With r2SCAN+rVV10, we obtain for CdPb2O3 (P-3) a volume of 19.9 Å³ per atom.

Calculations on RhNiY2I (P-6m2) with r2SCAN+rVV10 yield a volume of 23.8 Å³ per atom.

With r2SCAN+rVV10, we obtain for CdLi2Cl4 (Imma) a volume of 21.1 Å³ per atom.

With vdW-DF-cx, we obtain for MgAcI (P-3m1) a volume of 39.2 Å³ per atom.

Calculations on TlPd (Pm-3m) with r²SCAN yield a volume of 19.1 Å³ per atom.

Calculations on YKO2 (R-3m) with r²SCAN yield a volume of 16.0 Å³ per atom.

With r2SCAN+rVV10, we obtain for CdI2O6 (Cc) a volume of 14.2 Å³ per atom. Measurements on CdI2O6 (P212121) find a volume of 15.86 Å³/atom (diffraction).

With r²SCAN, we obtain for InPdHo (P-62m) a volume of 21.4 Å³ per atom.

With r²SCAN, we obtain for PdSeO4 (C2/c) a volume of 15.4 Å³ per atom.

With r2SCAN+rVV10, we obtain for Tc3Hf4Li2 (I4/mmm) a volume of 18.4 Å³ per atom.

With HSE06+D3, we obtain for PbKOF (P4/nmm) a volume of 21.7 Å³ per atom.

With r²SCAN, we obtain for SnWO4 (P213) a volume of 16.7 Å³ per atom. In experiments on SnWO4 (Pnna), the volume is 13.65 Å³/atom (diffraction).

Calculations on AlPt5P (P4/mmm) with r²SCAN yield a volume of 14.9 Å³ per atom.

With r²SCAN, we obtain for AlEuF5 (C2/m) a volume of 12.1 Å³ per atom.

Calculations on Sc4O4SeS (P63/mmc) with r2SCAN+rVV10 yield a volume of 13.8 Å³ per atom.

Calculations on CuS2 (Pnnm) with r²SCAN yield a volume of 16.4 Å³ per atom. Experimentally, CuS2 (P21) has a volume of 15.50 Å³/atom (293 K, diffraction).

With r²SCAN, we obtain for K2CeO3 (C2/m) a volume of 17.5 Å³ per atom.

Calculations on Be4TeSe3 (P-43m) with vdW-DF-cx yield a volume of 18.5 Å³ per atom.

With r²SCAN, we obtain for BaAuSi (P213) a volume of 26.5 Å³ per atom.

Calculations on Pd2Li3H3 (I4/mmm) with r²SCAN yield a volume of 9.9 Å³ per atom.

Calculations on NbTeSe (P3m1) with optB86b-vdW yield a volume of 24.0 Å³ per atom.

With PBE, we obtain for PbPt (P6/mmm) a volume of 24.3 Å³ per atom. Experimentally, PbPt (P63/mmc) has a volume of 21.49 Å³/atom (diffraction).

Calculations on ZnSc2Al2O7 (R3m) with r²SCAN yield a volume of 10.6 Å³ per atom.

With r2SCAN+rVV10, we obtain for Sc2Cs3I9 (P63/mmc) a volume of 42.8 Å³ per atom.

With HSE06, we obtain for orthorhombic BeSiN2 (Pna21) a volume of 8.3 Å³ per atom. Experiment gives it a volume of 8.36 Å³/atom (diffraction).

Calculations on Pb2MoTi2 (P4/mmm) with r²SCAN yield a volume of 21.4 Å³ per atom.

With r²SCAN, we obtain for Ta4ZrC5 (I4/m) a volume of 11.4 Å³ per atom.

Calculations on Zn3Ba2O4Cl2 (I4/mmm) with r²SCAN yield a volume of 19.4 Å³ per atom.

Calculations on FeMnSr2O6 (P4/mmm) with r²SCAN yield a volume of 11.1 Å³ per atom.

Calculations on IrLaGe3 (I4mm) with r2SCAN+rVV10 yield a volume of 19.8 Å³ per atom.

With HSE06, we obtain for InBiBa2O6 (R-3) a volume of 15.0 Å³ per atom.

With r²SCAN, we obtain for InO(OH) (Pmn21) a volume of 10.0 Å³ per atom. Measurements on it find a volume of 9.80 Å³/atom (diffraction).